When rhombohedral MgHgSe2 (space group R3m, no. 160) is calculated with GGA-PBEsol (remark: without LO-TO splitting), the highest optical phonon frequency at Γ is 270 cm^-1.

We ran r2SCAN meta-GGA on rhombohedral InAlO3 (space group R3m, no. 160) (pressure: 6 GPa) (remark: without LO-TO splitting) and found that its highest optical phonon frequency at Γ is 697 cm^-1.

We ran GGA-PBEsol on tetragonal WPtGe (space group P4/nmm, no. 129) (remark: without LO-TO splitting) and found that its highest optical phonon frequency at Γ is 192 cm^-1.

When cubic Ca2AgGa (space group Fm-3m, no. 225) is calculated with HSE06 hybrid DFT (remark: without LO-TO splitting), the highest optical phonon frequency at Γ is 191 cm^-1.

When 1T-HfS2 (applied [1-100]–[11-20] shear of +1.5%) is calculated with r2SCAN+D3(BJ) (remark: without LO-TO splitting), the highest optical phonon frequency at Γ is 336 cm^-1. Experimentally, unstrained HfS2 (P-3m1) has a highest zone-centre phonon of 336 cm⁻¹ (single crystal, Raman scattering).

When cubic YZrAl4 (space group F-43m, no. 216) is calculated with SOGGA (remark: without LO-TO splitting), the highest optical phonon frequency at Γ is 451 cm^-1.

We ran r2SCAN meta-GGA on tetragonal HfTiN2O (space group I4mm, no. 107) (remark: without LO-TO splitting) and found that its highest optical phonon frequency at Γ is 809 cm^-1.

When hexagonal SiSn (space group P6_3mc, no. 186) (biaxially strained by -1% in the (0001) plane) is calculated with r2SCAN meta-GGA (remark: without LO-TO splitting), the highest optical phonon frequency at Γ is 356 cm^-1.

When orthorhombic RuB2 (+1% biaxial strain in (100), no Poisson relaxation) is calculated with HSE06 hybrid DFT (remark: without LO-TO splitting), the highest optical phonon frequency at Γ is 837 cm^-1.

When hexagonal HfNiP (space group P-6m2, no. 187) (+2.4% biaxial strain in (0001), no Poisson relaxation) is calculated with HSE06 hybrid DFT (remark: without LO-TO splitting), the highest optical phonon frequency at Γ is 385 cm^-1.

We ran rVV10 on Hf2Sn3S10 (space group P-3m1) (+1.8% shear strain between [11-20] and [0001]) (remark: without LO-TO splitting) and found that its highest optical phonon frequency at Γ is 337 cm^-1.

When rhombohedral In3Al2AsSb4 (space group R3m, no. 160) (biaxially strained by +1% in the (10-10) plane) is calculated with GGA-PBEsol (remark: without LO-TO splitting), the highest optical phonon frequency at Γ is 339 cm^-1.

We ran r2SCAN meta-GGA on B1 MgSe (+3.6% [001] uniaxial strain, lateral dimensions fixed) (remark: without LO-TO splitting) and found that its highest optical phonon frequency at Γ is 186 cm^-1.

We ran GGA-PBEsol on Ti2WAl5 (space group Pmm2) (remark: without LO-TO splitting) and found that its highest optical phonon frequency at Γ is 366 cm^-1.

When cubic ZrRuIrAl (space group F-43m, no. 216) is calculated with GGA-PBEsol (remark: without LO-TO splitting), the highest optical phonon frequency at Γ is 286 cm^-1.

We ran r2SCAN meta-GGA on rhombohedral Ga3BP4 (space group R3m, no. 160) (+2% strain applied along the [0001] axis) (remark: without LO-TO splitting) and found that its highest optical phonon frequency at Γ is 701 cm^-1.